Calculated properties

compound  space group  theory  result  expt.
Pu$_2$LaCs$_3$S$_6$  #12  r²SCAN+rVV10  J$_s$ 0.31 T  -
Pa$_2$CHTe$_2$  #72  DFT-r2SCAN  J$_s$ 0.093 T; spin polarization at the Fermi level 94 %  -
V2CrMn  P4/mmm  DFT-r2SCAN  J$_s$ 0.15 T; spin polarization at the Fermi level -63 %  -
GaCe  #63  DFT-r2SCAN  J$_s$ 0.27 T; spin polarization at the Fermi level 58 %  -
Pt$_5$MnP  #123  DFT-r2SCAN  J$_s$ 0.52 T; spin polarization at the Fermi level 19 %  saturation moment per atom 0.6414 μB (layered tetragonal, single crystal, in a saturating field, 2 K, magnetisation)
Ir$_6$MnSc$_5$  #71  DFT-r2SCAN  J$_s$ 0.27 T; spin polarization at the Fermi level 41 %  -
thallium nickelate (TlNiO$_3$)  #14  r²SCAN+U  J$_s$ 0.22 T  -
Co$_9$V$_2$Ti  #123  DFT-r2SCAN  J$_s$ 0.57 T; spin polarization at the Fermi level -93 %  -
Fe$_5$Mn$_5$Si$_6$  #38  DFT-r2SCAN  J$_s$ 1.44 T; spin polarization at the Fermi level -40 %  -
Ni$_2$KS$_2$  #139  DFT-r2SCAN  J$_s$ 0.36 T; spin polarization at the Fermi level -39 %  -
Mg$_2$CaSr$_8$  #12  DFT-r2SCAN  J$_s$ 0.019 T; spin polarization at the Fermi level -8 %  -
Rb2Cu3HgF12  C2/m  DFT-r2SCAN  J$_s$ 0.067 T; spin polarization at the Fermi level 53 %  -
Ni3VTe4  P-43m  DFT-r2SCAN  J$_s$ 0.15 T; spin polarization at the Fermi level -18 %  -
L12 Co$_3$Nb  #221  DFT-r2SCAN  J$_s$ 0.44 T; spin polarization at the Fermi level -91 %  Co3Nb (C15, Fd-3m): saturation moment per atom 0.128 μB
VI$_2$Br  #12  r²SCAN+U+rVV10  J$_s$ 0.18 T  -
Na3ScNp2S6  C2/m  DFT-r2SCAN  J$_s$ 0.34 T  -
Ti$_2$UNa$_2$S$_6$  #12  DFT-r2SCAN  J$_s$ 0.20 T; spin polarization at the Fermi level 100 %  -
PtNi  #139  DFT-r2SCAN  J$_s$ 0.53 T; spin polarization at the Fermi level -62 %  Ni0.5Pt0.5 (alloy, Fm-3m): saturation moment per atom 0.22 μB (average moment per atom)
Au$_2$EuSrSb$_2$  #164  r²SCAN+rVV10  J$_s$ 0.50 T; spin polarization at the Fermi level 73 %  -
MgZr6O12  R-3  DFT-r2SCAN  J$_s$ 0.10 T; spin polarization at the Fermi level 59 %  -
La2Co12As7  P-6  DFT-r2SCAN  J$_s$ 0.44 T; spin polarization at the Fermi level 10 %  -
GaLa$_4$NTe  #63  r²SCAN+rVV10  J$_s$ 0.034 T; spin polarization at the Fermi level 1 %  -
Pu$_3$Cs$_4$Si$_4$O$_{17}$  #1  r²SCAN+U  J$_s$ 0.24 T  -
Pd$_{14}$MnV  #123  DFT-r2SCAN  J$_s$ 0.25 T; spin polarization at the Fermi level -46 %  -